Computed values

Formula, Symmetry, System, Theory, Remark, Result, experiment
monoclinic Mo4CrW5Co2, "C2/m, no. 12", -, PBEsol, -, elastic Debye temperature 350.2 K, -
orthorhombic LaNiSnSi, "Cmcm, no. 63", +5.4% shear strain between [100] and [010], PBEsol, -, density of states within about 0.2 eV of the Fermi level 0.408 states/eV per atom; energy relative to the unstrained cell 6.346 meV/atom; shear stress 2.054 GPa, -
trigonal HfW2S8, "P-3m1, no. 164", -, HSE06+D3(BJ), -, mean electron effective mass 0.68 m_e, -
SrCu, Pm-3m, -, LAK, doubtful: it includes the strain energy of another functional's geometry, formation energy 0.1 eV/atom, -
Ca2PdIrIn, Pnma, -, PBEsol, -, density of states within about 0.4 eV of the Fermi level 0.458 states/eV per atom; energy relative to the Pmmn order with 0% unlike pairs 16.68 meV/atom, -
orpiment (diarsenic trisulfide), -, "-3.6% uniaxial strain along [001], other dimensions held", rev-vdW-DF2, -, mean electron effective mass 0.79 m_e, -
CdYCu4, F-43m, -, r²SCAN, without LO-TO splitting, highest zone-center phonon frequency 259 cm-1, -
hexagonal ordered AlSe0.5S0.5, "P-6m2, no. 187", -, r²SCAN+D3(BJ), -, mean electron effective mass 0.51 m_e, -
monoclinic Ag10Te4SeS, "C2, no. 5", at 3 GPa, r²SCAN, -, longest distance from Te to its first shell of neighbours 3.120 Å; change in volume -7.098 %, -
rhombohedral Y3ScO6, "R3, no. 146", -1.6% uniaxial strain along [0001], revM11, -, theoretical smallest direct gap 11.48 eV, -
rhombohedral Ba4N2BrI, "R-3m, no. 166", -, PBEsol, -, volume 29 Å³/atom, -
hexagonal Mn3Ga, -, -, r²SCAN, -, volume 14 Å³/atom, -
rock-salt SnSe, Fm-3m, +0.75% biaxial strain in the (111) plane, revM06, -, "energy relative to the unstrained cell -0.119 meV/atom; mean in-plane stress, positive in tension 0.479 GPa", -
tetragonal Rb2FeF5, "P4/mmm, no. 123", -1.5% uniaxial strain along [001], PET-OMat-S (machine-learned potential), -, volume 20 Å³/atom, unstrained Rb2FeF5 (Pnma): volume 16.48 Å³/atom (diffraction)
orthorhombic Mo3Ru4Co, "Cmm2, no. 35", -, vdW-DF, -, density of states within about 0.2 eV of the Fermi level 1.031 states/eV per atom, -
dimorphite (tetraarsenic trisulfide), -, at 1 GPa, rev-vdW-DF2, -, hole mass (harmonic mean over directions) 0.570 m_e, -